Simulation summary

## B4 Co3 Mn3 O12 in R3
PBE+U results
length of lattice vector a: 8.366 Å
lattice constant c: 12.57 Å

## ordered AlP$_{0.75}$As$_{0.25}$ in Amm2, ε_[010] = -1.2%, uniaxial
r2SCAN meta-GGA results
length of lattice vector a: 3.911 Å
unit cell dimension b: 7.724 Å
lattice constant c: 11.11 Å
crystallographic density D$_x$: 2.728 g cm⁻³
mean nearest-neighbour (NN) spacing: 2.374 Å
minimum first-shell coordination distance d$_{min}$ of P: 2.360 Å

## Al7 Ba1 Ca1 Ga1 in P2
DFT (PBE) results
length of lattice vector a: 6.326 Å
unit cell dimension b: 6.352 Å
lattice constant c: 6.425 Å
crystallographic density D$_x$: 3.208 g cm⁻³
mean nearest-neighbour (NN) spacing: 2.806 Å
lattice angle β of the conventional cell: 119.1 deg

## CsFe4O5F in C2/m
PBE+U results
length of lattice vector a: 5.696 Å
unit cell dimension b: 5.714 Å
lattice constant c: 8.789 Å
lattice angle β of the conventional cell: 90.20 deg

## Hf1 Pt1 Se4 in P2/m, at a pressure of 8 GPa
PBE+D3(BJ) results
length of lattice vector a: 5.504 Å
unit cell dimension b: 3.662 Å
lattice constant c: 5.795 Å
crystallographic density D$_x$: 9.815 g cm⁻³
mean nearest-neighbour (NN) spacing: 2.557 Å
minimum first-shell coordination distance d$_{min}$ of Pt: 2.506 Å

## ordered Ge$_{0.5}$Si$_{2.5}$N$_4$ in I$\bar{4}$
DFT (PBE) results
length of lattice vector a: 6.536 Å
lattice constant c: 6.585 Å
crystallographic density D$_x$: 3.838 g cm⁻³
mean nearest-neighbour (NN) spacing: 1.758 Å
minimum first-shell coordination distance d$_{min}$ of Si: 1.740 Å
first-shell Si bond distance (max.): 1.772 Å

## Nb1 Se3 Te1 W1 in P3m1
PBE+D3(BJ) results
length of lattice vector a: 3.390 Å
lattice constant c: 13.00 Å
crystallographic density D$_x$: 8.226 g cm⁻³
mean nearest-neighbour (NN) spacing: 2.598 Å

## ordered Ga$_{0.5}$Al$_{0.5}$Sb in Cm, ε_[001] = +1.6%, uniaxial
DFT-LDA results
length of lattice vector a: 15.92 Å
unit cell dimension b: 4.288 Å
lattice constant c: 10.43 Å
crystallographic density D$_x$: 4.962 g cm⁻³
mean nearest-neighbour (NN) spacing: 2.635 Å
minimum first-shell coordination distance d$_{min}$ of Ga: 2.621 Å

## BaYMn2O5 in P4/mmm, +1.2% uniaxial strain along [001]
DFT (PBEsol) results
remark: not the ground state
length of lattice vector a: 3.872 Å
lattice constant c: 7.472 Å
crystallographic density D$_x$: 6.169 g cm⁻³
mean nearest-neighbour (NN) spacing: 2.101 Å
minimum first-shell coordination distance d$_{min}$ of Mn: 1.954 Å
first-shell Mn bond distance (max.): 2.039 Å

## Al1 Ba1 Co1 F7 in C2/c
PBE+U results
length of lattice vector a: 9.415 Å
unit cell dimension b: 9.408 Å
lattice constant c: 7.384 Å
lattice angle β of the conventional cell: 122.4 deg

## Al4 Ga2 N3 Sb3 in P3m1, at a pressure of 2 GPa
r2SCAN+rVV10 results
length of lattice vector a: 3.103 Å
lattice constant c: 24.52 Å
crystallographic density D$_x$: 5.316 g cm⁻³
mean nearest-neighbour (NN) spacing: 2.193 Å
minimum first-shell coordination distance d$_{min}$ of N: 1.861 Å
first-shell N bond distance (max.): 2.073 Å

## ZrNbN2 in P4/mmm, -1.2% biaxial strain in the (110) plane
DFT (PBE) results
length of lattice vector a: 3.175 Å
lattice constant c: 4.461 Å
crystallographic density D$_x$: 7.836 g cm⁻³
mean nearest-neighbour (NN) spacing: 2.224 Å
minimum first-shell coordination distance d$_{min}$ of N: 2.224 Å
first-shell N bond distance (max.): 2.265 Å

## O4 Ti1 V1 in I4$_1$md
DFT (PBEsol) results
length of lattice vector a: 6.444 Å
lattice constant c: 5.803 Å
crystallographic density D$_x$: 4.488 g cm⁻³
mean nearest-neighbour (NN) spacing: 1.855 Å

## Al1 In5 N4 P2 in Cm, ε_[100] = +3.6%, uniaxial
DFT (PBE) results
length of lattice vector a: 14.29 Å
unit cell dimension b: 3.641 Å
lattice constant c: 8.748 Å
crystallographic density D$_x$: 5.468 g cm⁻³
mean nearest-neighbour (NN) spacing: 2.179 Å
minimum first-shell coordination distance d$_{min}$ of Al: 1.894 Å

## Br2 Mo1 P2 W1 in P$\bar{6}$m2
rev-vdW-DF2 results
length of lattice vector a: 3.224 Å
lattice constant c: 12.41 Å
crystallographic density D$_x$: 7.451 g cm⁻³
mean nearest-neighbour (NN) spacing: 2.551 Å

## 2H-WSe2 in P63/mmc
PBE+D3(BJ) results
length of lattice vector a: 3.277 Å
lattice constant c: 12.77 Å
crystallographic density D$_x$: 9.553 g cm⁻³
mean nearest-neighbour (NN) spacing: 2.534 Å
minimum first-shell coordination distance d$_{min}$ of W: 2.534 Å
first-shell W bond distance (max.): 2.534 Å
experiment: a = 3.289, c = 12.988 Å, density = 9.2 g/cm³ (hexagonal, 298 K)